Simulation summary

orthorhombic HfSn2SiO8 in Pmmn by r2SCAN meta-GGA → volume per atom 11 Å^3/atom
cubic ReSTe in F-43m, +3% biaxial strain in the (111) plane by DFT (PBEsol) → volume per atom 22 Å^3/atom [experimental value: unstrained ReSTe (F-43m): volume 21.11 Å³/atom (296 K, diffraction)]
tetragonal AuCuPS4 in I-4 by PET-OMat-S (machine-learned potential) → volume per atom 22 Å^3/atom
tetragonal FeCo5Zn2 in I4/mmm by DFT-LDA → volume per atom 11 Å^3/atom